## ZrSnS<sub>3</sub>Te in P3m1, substitutional Bi on the Sn site (next to 6 S), 1 out of 6
PBE+D3(BJ) results
cell parameter a: 3.743 angstrom
cell length c: 23.98 angstrom
mean dopant-site bond length (CN = 6): 2.778 angstrom
relative change in mean atomic volume: 0.633 %

## MnPdGe in P-62m
DFT (LDA) results
cell parameter a: 6.942 angstrom
mass density: 9.438 g/cm^3
average nearest-neighbour interatomic distance: 2.518 angstrom
average distance between Ge and its 9 nearest neighbours: 2.569 angstrom
expt.: a = 6.645 Å

## ordered Sn<sub>0.125</sub>Si<sub>0.375</sub>Ge<sub>0.5</sub> in Cm, substitutional Ga on the Si site (next to 3 Ge and 1 Si), doped with 8.33% gallium
DFT-PBEsol results
cell parameter a: 13.44 angstrom
length of lattice vector b: 4.002 angstrom
cell length c: 6.983 angstrom
mean dopant-site bond length (CN = 4): 2.455 angstrom
relative change in mean atomic volume: 0.331 %

## Si<sub>2</sub>CGe in P3m1
DFT-PBE results
cell parameter a: 3.469 angstrom
cell length c: 5.976 angstrom
mass density: 3.755 g/cm^3
average nearest-neighbour interatomic distance: 2.053 angstrom
shortest interatomic contact: 1.924 angstrom

## α-silicon nitride in P31c, substitutional Sb on the Si site (site 2 of 2), 1 out of 12
DFT-PBEsol results
cell parameter a: 7.958 angstrom
cell length c: 5.656 angstrom
mean dopant-site bond length (CN = 4): 2.033 angstrom
relative change in mean atomic volume: 4.785 %

## CdHg<sub>2</sub>Zn<sub>3</sub>Te<sub>6</sub> in P3m1, substitutional Al on the Zn site (site 3 of 3), 1 out of 9
DFT (LDA) results
cell parameter a: 4.422 angstrom
cell length c: 21.62 angstrom
mean dopant-site bond length (CN = 4): 2.692 angstrom
relative change in mean atomic volume: 1.024 %

## ordered MoS<sub>1.25</sub>Te<sub>0.75</sub> in P3m1, substitutional Ta on the Mo site (site 4 of 4), 1 out of 16
r2SCAN+D3(BJ) results
cell parameter a: 3.291 angstrom
cell length c: 26.17 angstrom
mean dopant-site bond length (CN = 6): 2.731 angstrom
relative change in mean atomic volume: 0.024 %

## PdNiTe<sub>2</sub>Se<sub>2</sub> in P2/m, substitutional In on the Pd site, 1 out of 4
DFT-PBEsol results
cell parameter a: 5.080 angstrom
length of lattice vector b: 3.737 angstrom
cell length c: 6.666 angstrom
mean dopant-site bond length (CN = 6): 2.822 angstrom
relative change in mean atomic volume: 3.129 %